According to r²SCAN+SOC, hexagonal ZnPtSc (P-62m) has a density of electronic states g(E) within roughly 0.2 eV on either side of the Fermi level of 0.673 states/eV per atom. At the DFT-r2SCAN level, kesterite SnZnCu2S4 (under biaxial strain of +2.4% in the (001) plane) (remark: without LO-TO splitting) shows a top zone-centre optical mode of 333 cm⁻¹. As measured, unstrained SnZnCu2S4 (I-4) has a highest zone-centre phonon of 352 cm⁻¹ (single crystal, polarised Raman scattering). At the rVV10 level, Ti2SSe3 (Pm) (+1.5% uniaxial strain along [100]) shows a unit cell dimension a of 6.111 angstrom, a b lattice parameter of 3.536 angstrom, a c lattice constant of 6.128 angstrom, a ρ_calc of 4.574 g/cc, an avg. NN distance r_NN of 2.508 angstrom and a shortest Se–neighbor distance in the first coordination shell of 2.569 angstrom. At the DFT-r2SCAN level, triclinic HgAgNaSiSeTe3 (P1) shows a computed band gap of 0.7 eV. At the HSE03+SOC level, SrAuBi (Cmc21) shows a computed band gap of 0.0 eV. At the DFT-r2SCAN level, orthorhombic FePt2Ir (Pmmm) (remark: not the ground state) shows a net magnetization of 1.0 μB per atom. According to DFT-r2SCAN, orthorhombic CsNO2 (Imm2) (remark: doubtful) has a directionally averaged hole effective mass (harmonic mean) of 2.978 m0. According to r²SCAN+D3(BJ), trigonal PtSeTe (P-3m1) has a frequency of the lowest Γ-point optical mode (negative values denote imaginary frequencies) of 36.58 cm⁻¹. At the HSE06+D3 level, monoclinic Ga2Te2BrI (Cm) shows a Ga-site bond distance averaged over the first neighbor shell of 2.562 angstrom. At the WC level, baddeleyite-type TiO2 (P21/c) (+3% biaxial strain in the (001) plane) shows a computed minimum direct band gap of 2.343 eV. Measurements on unstrained TiO2 (anatase, I41/amd) find a smallest direct gap of 3.5 eV. At the DFT-HSE06 level, rhombohedral Zn5Ni (R32) (remark: without LO-TO splitting) shows a top zone-centre optical mode of 229 cm⁻¹. According to SCAN+rVV10, tetragonal Rh3TiHf2 (P4/mmm) has a computed band gap of 0.0 eV. According to PET-OMat-S (machine-learned potential), tetragonal Ni2TaHfGe4 (P4mm) has a VRH shear modulus G of 66.99 GPa, a Young's modulus E in the Hill approximation of 174.0 GPa, a second-order elastic constant C11 of 210.2 GPa, a second-order elastic constant C12 of 112.3 GPa, a second-order elastic constant C13 of 111.7 GPa and a second-order elastic constant C33 of 205.8 GPa. According to PET-OMat-S+D3(BJ) (machine-learned potential), tetragonal HgCdBe2Te4 (I-4) has an enthalpy of formation of -0.3 eV/atom. At the DFT-r2SCAN level, TiMnRhPb (F-43m) shows a ρ_calc of 11.13 g/cc, an avg. NN distance r_NN of 2.714 angstrom, a unit cell dimension a of 6.268 angstrom and a mean Pb-site bond distance (CN = 8) of 2.714 angstrom. According to DFT-HSE06, tetragonal Nb2CuSb3 (P-4m2) (ε_[001] = +0.75%, uniaxial) has a frequency of the lowest Γ-point optical mode (negative values denote imaginary frequencies) of 93.31 cm⁻¹.